compound; space group; case; lab value; functional; result
Ge3Si3N8; R-3m; -; -; DFT (PBE); "lattice constant a 5.677 Å; lattice constant c 13.99 Å; density 5.284 g/cm³; mean distance to the nearest neighbour 1.901 Å"
TaNbS5; Imma; at 2 GPa; -; DFT (PBE); "lattice constant a 4.808 Å; lattice constant b 9.437 Å; lattice constant c 14.96 Å; density 4.247 g/cm³; mean distance to the nearest neighbour 2.333 Å; shortest distance from Ta to its first shell of neighbours 2.217 Å"
YbMn2Sb2; P-3m1, no. 164; -3% biaxial strain in the (0001) plane; unstrained YbMn2Sb2 (P-3m1): a = 4.526, c = 7.445 Å (X-ray diffraction); DFT (PBEsol); "lattice constant a 4.216 Å; lattice constant c 7.475 Å; density 7.596 g/cm³; mean distance to the nearest neighbour 2.684 Å; shortest distance from Mn to its first shell of neighbours 2.582 Å; longest distance from Mn to its first shell of neighbours 2.864 Å"
α-NiS; P6_3/mmc, no. 194; +3.6% biaxial strain in the (0001) plane; "unstrained NiS (NiAs type, P63/mmc): density = 5.5 g/cm³; unstrained NiS (hexagonal, P63/mmc): a = 9.616 Å"; DFT (PBE); "lattice constant a 3.575 Å; lattice constant c 5.041 Å; density 5.402 g/cm³; mean distance to the nearest neighbour 2.418 Å; shortest distance from S to its first shell of neighbours 2.418 Å; longest distance from S to its first shell of neighbours 2.418 Å"
La3CrSnO8; Cmcm; -; -; PBE+U; "lattice constant a 5.855 Å; lattice constant b 18.00 Å; lattice constant c 7.928 Å"
MoReTe4; P-6m2, no. 187; at 6 GPa; -; rVV10; "lattice constant a 3.527 Å; lattice constant c 13.28 Å; density 9.197 g/cm³; mean distance to the nearest neighbour 2.721 Å; shortest distance from Te to its first shell of neighbours 2.707 Å; longest distance from Te to its first shell of neighbours 2.735 Å"
CdZn2S3; R3, no. 146; +1% biaxial strain in the (0001) plane; -; DFT (PBE); "lattice constant a 6.926 Å; lattice constant c 19.37 Å; density 4.203 g/cm³; mean distance to the nearest neighbour 2.398 Å; shortest distance from Zn to its first shell of neighbours 2.348 Å; longest distance from Zn to its first shell of neighbours 2.431 Å"
LiBi; P4/mmm; at 2 GPa; "LiBi (α, L1_0, P4/mmm) at ambient pressure: a = 3.361, c = 4.24 Å; LiBi (tetragonal, P4/mmm) at ambient pressure: density = 7.43 g/cm³ (X-ray)"; DFT (PBEsol); "lattice constant a 3.301 Å; lattice constant c 4.039 Å; density 8.145 g/cm³; mean distance to the nearest neighbour 3.087 Å; shortest distance from Li to its first shell of neighbours 3.087 Å; longest distance from Li to its first shell of neighbours 3.301 Å"
Bi2Sr2MgCu2O8; I4/mmm, no. 139; -; -; PBE+D3(BJ); "lattice constant a 3.695 Å; lattice constant c 30.42 Å; density 6.979 g/cm³; mean distance to the nearest neighbour 2.143 Å; shortest distance from Cu to its first shell of neighbours 1.848 Å; longest distance from Cu to its first shell of neighbours 1.848 Å"
AgCu5Sn2; Pmm2, no. 25; -1.6% biaxial strain in the (001) plane; -; r2SCAN meta-GGA; "lattice constant a 4.260 Å; density 9.312 g/cm³; mean distance to the nearest neighbour 2.637 Å; strain normal to the (001) plane 2.342 %"
GdCoB4; Pbam, no. 55; -; -; PBE+U; "lattice constant a 5.930 Å; lattice constant b 11.49 Å; lattice constant c 3.417 Å"
NbWS3Se; P3m1, no. 156; -2.4% biaxial strain in the (0001) plane; -; PBE+D3(BJ); "lattice constant a 3.177 Å; lattice constant c 12.18 Å; density 7.047 g/cm³; mean distance to the nearest neighbour 2.441 Å; shortest distance from S to its first shell of neighbours 2.401 Å; longest distance from S to its first shell of neighbours 2.441 Å"